DFT results

La₂CuSbS₅ (Cmc2₁) by r2SCAN → calculated least direct gap 0.88 eV, calculated band gap with spin-orbit coupling 0.73 eV [measured: La2CuSbS5 (Ima2): band gap = 2.06 eV]
C12H14N2OS (P-1) by HSE06 → calculated least direct gap 4.20 eV, calculated band gap with spin-orbit coupling 4.15 eV
Ba₂YbCmO₆ (Fm3̄m) by HSE06 → calculated least direct gap 0.75 eV
Na₆ZnO₄ (P6₃mc) by HSE06 → calculated least direct gap 3.17 eV, calculated band gap with spin-orbit coupling 3.17 eV
K₂PmInCl₆ (R3) by HSE06 (remark: 4f levels left out) → calculated least direct gap 4.48 eV
Ba₂CoO₄ (P2₁/c) by HSE06 → calculated least direct gap 3.08 eV
SrTc₂F₁₁ (I4/mcm) by HSE06 → calculated least direct gap 0.65 eV
Mn3Sn(PO4)4 (Pm) by HSE06 → calculated least direct gap 1.47 eV, calculated band gap with spin-orbit coupling 1.10 eV
PbS (Pnma) by GW (G₀W₀@r²SCAN) → calculated least direct gap 1.85 eV, quasiparticle weight at valence top 0.76, quasiparticle weight at conduction bottom 0.80, calculated band gap with spin-orbit coupling 1.41 eV, calculated least direct gap with spin-orbit coupling 1.41 eV [measured: PbS (Fm-3m): band gap = 0.41 eV (powder, diffuse reflectance); PbS (rocksalt, Fm-3m): smallest direct gap = 0.41 eV (300 K, direct)]
RbKNa₂O₂ (P3̄m1) by r2SCAN → calculated least direct gap 2.49 eV
Cd₃In₂Cl₈ (C2/m) by r²SCAN+rVV10 → calculated least direct gap 3.25 eV
ZrSe3 (P21/m) by HSE06 → calculated least direct gap 1.38 eV, calculated band gap with spin-orbit coupling 0.98 eV [measured: band gap = 1.1 eV (single crystal, 295 K, optical absorption)]